Computed values

When the (001) surface of CoNiSi2 (space group P21) (13.3 Å film) is calculated with PBEsol, the surface energy γ is 1.50 J/m2. When tetragonal Al6GaBP8 (space group No. 119) is calculated with PBEsol, the theoretical maximum gap around the Fermi energy is 1.022 eV and the theoretical HOMO-LUMO energy gap ΔEHL is 1.022 eV. When the (110) surface of FeCoPd2 (space group Pmmm) (4.4 Å film) is calculated with PW91, the D(E) averaged from about 0.2 eV below to about 0.2 eV above EF is 1.115 states/eV per atom, the spin polarization near EF is -70.58 % and the largest local magnetic moment (spin contribution) is 3.255 μB. When rhombohedral La2ScAlO6 (space group No. 148) is calculated with PBE0 (remark: doubtful: it includes the strain energy of another functional's geometry), the formation energy referenced to the R-3c phases of LaAlO3 and LaScO3 is 10.92 meV atom⁻¹. We ran PBE on a (100) slab of orthorhombic HfGeO4 (hafnium germanate) (space group No. 65) (film thickness 13.0 Å) (remark: doubtful: it includes the strain energy of another functional's geometry) and found that its surface energy γ is 0.78 J/m2. When Sn at the Mo position (Sn(Mo)) (site 1 of 2) in hexagonal MoN (molybdenum mononitride) (space group No. 194) (substituted fraction x = 1/16) is calculated with PBEsol, the energy of substitution is 4.29 eV. We ran PBEsol on a (001)-oriented film of SrSnP (slab thickness of about 9 Å, indexed in the ordered cell, Sn atoms nearest the surface replaced with Si) and found that its D(E) averaged from about 0.2 eV below to about 0.2 eV above EF is 0.537 states/eV per atom. We ran LDA on 3C-SiC (space group F-43m) and found that its theoretical minimum direct energy gap is 4.508 eV. In the lab, it shows a smallest direct gap of 6.0 eV (3C, 298 K). When rock salt lead telluride (110) (film thickness 9.1 Å) is calculated with PBEsol, the electron affinity χ is 3.94 eV. When PbTe (Fm-3m) is measured, the electron affinity is 4.6 eV (photoemission). When the (11-20) surface of ilmenite CdSnO3 (space group R-3) (5.5 Å film) is calculated with PBEsol, the electron affinity χ is 5.32 eV. We ran PBEsol on monoclinic NbMoPt4Si6 (space group No. 6) and found that its unit-cell edge length a is 5.474 Å, its unit-cell edge length b is 3.527 Å and its unit-cell edge length c is 9.194 Å. We ran r2SCAN on hexagonal CsTaTe3 (10-10) (space group No. 194) (film thickness 6.9 Å) and found that its vacuum work function is 3.81 eV.